Computed values

compound & space group & case & method & result & observed \\
\hline
BiInTa2Se8 & P2 & at 1.5 GPa & PBE+D3(BJ) & maximum first-shell bond length around bismuth 2.906 angstrom; volume change -3.765 % & - \\
Na2SiO3 & Cmc21 & +2.4% biaxial strain in the (010) plane & PET-MAD-S 1.6 (machine-learned potential) & cell volume per atom 13 Å^3/atom & unstrained Na2SiO3 (Cmc21): volume = 12.58 Å³/atom (diffraction) \\
lanthanum rhenium silicide LaRe3Si2 & P6/mmm, No. 191 & +3% biaxial strain parallel to (0001) & GGA-PBEsol & cell volume per atom 18 Å^3/atom & - \\
Ba2SrTeO6 & R-3, No. 148 & - & r²SCAN & me* 0.47 m₀ & - \\